DFT results

With PET-MAD-S 1.6 (machine-learned potential), we obtain for rhombohedral Rb2Na2HgAs2 (rubidium sodium mercury arsenide) (R-3m, no. 166) an E_f of -0.5 eV atom⁻¹.

Calculations on LaAuAs (P3m1) with SevenNet-0 (machine-learned potential) (remark: doubtful; without LO-TO splitting) yield a top zone-centre optical mode of 150 cm-1.

With rVV10, we obtain for rhombohedral tin telluride (R-3m, no. 166) (+1.5% biaxial strain in the (0001) plane) a cell volume per atom of 35 A^3/atom. Experimentally, unstrained SnTe (Fm-3m) has a volume of 31.45 Å³/atom (diffraction).

Calculations on Zn2Mg2SeTe3 (R3m) (-2% uniaxial strain along [11-20]) with PET-MAD-S 1.6 (machine-learned potential) yield a cell volume per atom of 29 A^3/atom.